Computed values

## cubic BaSrTi2O6 in Fm-3m, cubic
PBE results
theoretical E_gap: 1.80 eV
experiment: Ba0.5Sr0.5TiO3 (alloy, Pm-3m): optical gap 3.2 eV (film, spin-coated at 8000 rpm on Si(100), annealed 850 C, reflectance Tauc plot)

## lorándite TlAsS2
revTPSS results
theoretical E_gap: 1.63 eV
experiment: band gap 1.8 eV (lorandite)

## orthorhombic PbVO2(SeO3)F in Pbca, orthorhombic, on the r2SCAN structure
PBE0 results
theoretical E_gap: 4.80 eV
experiment: PbVO2(SeO3)F (orthorhombic): band gap 2.69 eV

## cubic TlCl in Pm-3m, cubic, on the r2SCAN+rVV10 structure
G0W0 from r2SCAN results
theoretical E_gap: 3.70 eV
experiment: band gap 3.25 eV (CsCl structure, 4.2 K, indirect, X6+ to R6-)

## monoclinic K3GdF6 in P21/c, monoclinic
vdW-DF2 results
theoretical E_gap: 4.46 eV

## orthorhombic Pb3(B3O7)(NO3) in Pnma, orthorhombic
MS2 results
theoretical E_gap: 3.30 eV

## alpha-GeSe in Pnma
r2SCAN+rVV10 results
theoretical E_gap: 1.03 eV
experiment: band gap 1.0 eV (single crystal, optical absorption)

## perovskite NaMnF3
HSEsol results
theoretical E_gap: 4.77 eV

## SrMgF4 in P21
HSEsol results
theoretical E_gap: 9.09 eV

## orthorhombic TiOBr in Pmmn, orthorhombic, on the r2SCAN+U+rVV10 structure
PBE0 results
theoretical E_gap: 2.99 eV
experiment: band gap 1.65 eV (bulk)

## Ba3Ho2P4S16 in Pbcn, on the r2SCAN structure
HISS results
remark: 4f levels left out
theoretical E_gap: 3.86 eV

## tetragonal BaWO4
PBEsol results
theoretical E_gap: 4.69 eV